Simulation summary

| Crystal | Space group | System | measured | Method | Remark | Result |
|---|---|---|---|---|---|---|
| Sr4La2Fe2Ga2O13 | Cmmm | - | - | r2SCAN+U | - | calculated minimum direct energy gap 1.77 eV |
| B1 calcium sulfide | - | - | - | G0W0 with the Bethe-Salpeter equation (from r2SCAN) | - | lowest G₀W₀-BSE excitation energy at Q = 0 5.03 eV; calculated exciton binding energy included in the optical gap 0.32 eV |
| Ba₆Sr₂₁O₂₆ | I4mm, no. 107 | - | - | r²SCAN | - | cell volume per atom 18.6 A^3/atom |
| LaYRu4Si4 | P4/mmm | - | - | r²SCAN | - | cell volume per atom 17.2 A^3/atom |
| UPt₆Ga | P4/mmm, no. 123 | - | - | r²SCAN | - | net spin moment 0.00 μ_B/atom |
| Ba₄CuNiTi₂O₁₂ | C2/m, no. 12 | - | - | r²SCAN | - | maximum on-site magnetic moment 0.41 μB; μ_0M_s 0.00 T; energetic preference for ferromagnetism over the lowest-lying alternative ordering -1 meV per magnetic atom |
| H₄Si₂C₂OF₂(021) slab | Imm2, no. 44 | - | - | r2SCAN+rVV10 | - | surface energy γ 0.26 J/m² |
| c-boron phosphide | - | anion: P | - | r2SCAN+rVV10 | - | ΔE_rxn for hydrolytic decomposition yielding PH₃ -0.91 eV per H₂O |
| In₅As₂PSe₃ | Pmm2, no. 25 | - | - | the study of doping limits (r2SCAN, against HSE06's band edges) | - | E_CBM − E_pin for n-type doping -0.48 eV |
| YAlH₆ | R-3m, no. 166 | - | - | r²SCAN | - | cell volume per atom 8.4 A^3/atom |
| PuBO3 | R-3c | - | - | r²SCAN | - | formation energy from the elements -3.10 eV/atom |
| rubidium magnesium fluoride | Cmcm, no. 63 | - | - | r2SCAN+rVV10 | - | bulk elastic modulus 59 GPa |
| Tl₂NbSe₂(0001) slab | R3m, no. 160 | - | - | r2SCAN+rVV10 | - | surface energy γ 0.34 J/m² |
| CoRh₂Cd | Fm-3m, no. 225 | - | - | r²SCAN | - | cell volume per atom 14.7 A^3/atom |
| ordered Mg₀.₅Hg₀.₅S | I-42d, no. 122 | - | - | r2SCAN+rVV10 | - | net spin moment 0.00 μ_B/atom |
| AlTi₁₅O₃₂ | Amm2, no. 38 | - | - | r2SCAN+U | - | cell volume per atom 11.4 A^3/atom |
| Li₄MgZn₂S₅ | P-4m2, no. 115 | P substitutional on S (P(S)) | - | the study of a defect (r2SCAN, against HSE06's band edges) | - | defect formation enthalpy at mid-gap EF under the growth conditions most favourable to the defect 1.16 eV; acceptor PL peak energy 1.81 eV |
| Nd₃As₃Se₂ | C2/m, no. 12 | - | - | r2SCAN+rVV10 | - | calculated density 6.63 g/cm^3; density of states at the Fermi level 0.108 per eV per atom |
| CsTa₂WTeSe₃S₂ | Pmm2, no. 25 | - | - | r²SCAN | - | calculated density 6.48 g/cm^3; energy relative to the most stable decomposition products 37 meV atom⁻¹; crystal binding energy relative to isolated atoms 5.02 eV/atom; density of states at the Fermi level 0.36 per eV per atom |
| CuMg₃AlS₅ | R3m, no. 160 | - | - | r²SCAN | - | calculated density 2.98 g/cm^3; energy relative to the most stable decomposition products 79 meV atom⁻¹; crystal binding energy relative to isolated atoms 4.05 eV/atom |
| SrSn₅As₄(001) slab | P2/m, no. 10 | - | - | r²SCAN | - | surface energy γ 0.24 J/m² |
| BaLa₂Al₂TiO₉ | P3c1, no. 158 | - | - | r²SCAN | - | net spin moment 0.00 μ_B/atom |
| ZnGa4As4Te | I-4 | - | - | r²SCAN | - | calculated density 5.36 g/cm^3; energy relative to the most stable decomposition products 53 meV atom⁻¹; crystal binding energy relative to isolated atoms 3.08 eV/atom |
| BaSrTi2O6 | C2/c | - | Ba0.5Sr0.5TiO3 (alloy, Pm-3m): optical gap 3.96 eV (film); BaSrTi2O6 (alloy, Pm-3m): smallest direct gap 3.96 eV (film, optical transmittance) | HSE | - | calculated minimum direct energy gap 6.00 eV; calculated energy gap including spin-orbit interaction 5.94 eV; calculated density 4.14 g/cm^3; energy relative to the most stable decomposition products 40 meV atom⁻¹ |
| RaAg₂GeS₄ | I222, no. 23 | - | - | r2SCAN+rVV10 | - | shear elastic modulus 17 GPa; elastic modulus (E) 46 GPa |
| PtSbAs | Pbca, no. 61 | - | - | r2SCAN+rVV10 | - | calculated density 10.51 g/cm^3; energy relative to the most stable decomposition products 30 meV atom⁻¹; crystal binding energy relative to isolated atoms 4.53 eV/atom |
| MnV2O7 | R-3 | - | - | r2SCAN+U | - | formation energy from the elements -2.15 eV/atom |
| Ru₂Si | P-62m, no. 189 | - | - | r²SCAN | - | shear elastic modulus 108 GPa; elastic modulus (E) 286 GPa |
| Tl₄Hf₃O₁₂ | P-1, no. 2 | - | - | GGA-PBEsol | - | shear elastic modulus 51 GPa; elastic modulus (E) 136 GPa |
| Pt₃Sn₄Se₄ | P1, no. 1 | - | - | r²SCAN | - | bulk elastic modulus 61 GPa |
| Li₅Zn₂GaN₄ | I-4, no. 82 | - | - | r²SCAN | - | bulk elastic modulus 118 GPa |
| BiIn₂O₂F₅(131) slab | Pnma, no. 62 | - | - | r2SCAN+rVV10 | perhaps lowered by a distortion | surface energy γ 0.81 J/m² |